Calculated properties

Crystal	Space group	System	experiment	Functional	Remark	Result
TiMoSSe₃	P3m1	constrained to the TaMoSSe₃ lattice	-	rev-vdW-DF2	doubtful	density of states within about 0.2 eV of the Fermi energy 0.189 states/eV per atom
GaAl₂PAs₂	P3m1	+0.75% uniaxial strain parallel to [0001]	-	DFT-PBE	doubtful	static k value 12.5
AuIn2Sn2Sb	R3m	-	-	PET-MAD-S 1.6 (machine-learned potential)	-	VRH shear modulus G 13.87 GPa; E_Hill 38.18 GPa; elastic stiffness coefficient c11 64.57 GPa; elastic stiffness coefficient c12 39.38 GPa; elastic stiffness coefficient c13 43.68 GPa; elastic stiffness coefficient c33 88.67 GPa
LiZn2InSe4	I-42m	at 0.5 GPa	-	DFT (LDA)	-	electron effective mass 0.13 mₑ
ScIn₃N₄	Pm3̄m	+2.4% uniaxial strain parallel to [111]	-	DFT (LDA)	-	lowest optical-branch frequency at the BZ center (negative for an imaginary mode) 115.6 cm^-1
wurtzite HgS	-	constrained to the CdS lattice	unstrained HgS (cinnabar, P3121): longitudinal speed of sound 2.4 km/s, transverse speed of sound 1.27 km/s; unstrained HgS (phase not stated): Debye temperature 152 K (calorimetric, extrapolated to 0 K)	DFT-PBE	doubtful	elastic stiffness coefficient c44 11.61 GPa; Poisson's ratio νH in the Hill approximation 0.392; polycrystalline P-wave velocity 3.209 km/s; speed of sound (shear waves, polycrystal) 1.354 km/s; elastic Debye temperature θD 153.5 K
HfZr2C3	P-3m1	-	-	DFT (LDA)	-	density of states within about 0.2 eV of the Fermi energy 0.150 states/eV per atom
cotunnite-type BaH₂	-	uniaxial [100] strain of +2.4%, laterally clamped	-	DFT-PBEsol	-	strain energy Es 1.066 meV per atom; uniaxial stress (tension positive) 1.023 GPa
SrFe₂HfO₆	R3	-	-	mBJ	-	net magnetic moment μ 0.00 μB/atom
Hf₂Sn₂S₇Se	Cm	-1% (001) biaxial strain	-	DFT-PBEsol	-	volume 22.7 Å^3/atom
HfZr₂CN₂	P3m1	external pressure of 6 GPa	-	MACE-MPA-0 (machine-learned potential)	-	volume 12.0 Å^3/atom
hexagonal FeTe	P63/mmc	-	-	DFT-PBE	doubtful	density of states within about 0.2 eV of the Fermi energy 1.019 states/eV per atom; Fermi-surface average of vF 2.758 10⁵ m/s
Mg₂GeSiN₄	P2₁	-0.5% (010) biaxial strain	-	PBE+D3	-	computed minimum direct band gap 3.766 eV
HfTaS₂Te₂	-	isolated sheet	-	DFT (LDA)	-	vacuum work function 4.74 eV
WPO₅	Pnma	+0.5% (001) biaxial strain	-	DFT-PBEsol	doubtful	density of states within about 0.4 eV of the Fermi energy 0.367 states/eV per atom
K₂PbCuCl₆	Fm3̄m	-	-	DFT-PBEsol	-	volume 26.7 Å^3/atom
Zr₄WC₅	R3̄m	-	-	DFT (r2SCAN)	-	density of states within about 0.2 eV of the Fermi energy 0.208 states/eV per atom
Ru₄PtNi₃	P4/mmm	-	-	PET-OMat-S (machine-learned potential)	-	ΔEf 0.14 eV atom⁻¹
Al2PAs	R3m	-	-	PET-OMat-S (machine-learned potential)	-	elastic stiffness coefficient c44 37.87 GPa
Pt₂Al₉	P2₁/c	+0.75% (001) biaxial strain	-	DFT-PBEsol	-	maximum distance from Al to its first-shell neighbors 3.190 angstrom; (001) out-of-plane strain -0.587 %
FeB-type TiSi	Pnma	+2.25% (001) biaxial strain	-	DFT (r2SCAN)	-	maximum distance from Si to its first-shell neighbors 2.770 angstrom; (001) out-of-plane strain -1.097 %
MgHg₂ZnO₄	Pmmm	external pressure of 16 GPa	-	DFT-PBE	-	density of states within about 0.2 eV of the Fermi energy 0.149 states/eV per atom
SnO	-	sheet	-	DFT-PBEsol	-	CBM depth below vacuum 2.55 eV
Te	Pm3̄m	-	Te (P3121): volume 33.94 Å³/atom (diffraction)	DFT-PBE	-	volume 32.7 Å^3/atom
Cd₂SeTe	R3̄m	-	-	optB86b-vdW	-	density of states within about 0.2 eV of the Fermi energy 0.315 states/eV per atom; Fermi-surface average of vF 4.721 10⁵ m/s
NbCrGe	P-62m	+3% uniaxial strain along [0001]	-	DFT-PBE	-	density of states within about 0.2 eV of the Fermi energy 0.604 states/eV per atom
YInN₂	P4/mmm	-	-	DFT (r2SCAN)	without LO-TO splitting	ω_max(Γ) 479 cm^-1
WNbSe₄	-	isolated sheet	-	PBEsol+SOC	-	vacuum work function 5.50 eV
Cs₂LiGaCl₆	R3̄m	constrained to the Cs₂LiScCl₆ lattice	-	DFT-PBEsol	-	electron effective mass 0.75 mₑ
Pb2Bi2Se5	P-3m1	+2% biaxial strain in the (0001) plane	-	DFT (LDA)	-	computed minimum direct band gap 0.239 eV
D022 TiAl₃	-	-	-	EAM (force field)	doubtful: it relaxed to a cell whose proportions differ from the given one's by over 8%	volume 16.7 Å^3/atom
Al2O3	R3m	-	Al2O3 (α, R-3c): band gap 8.8 eV (300 K)	DFT (LDA)	-	computed minimum direct band gap 4.400 eV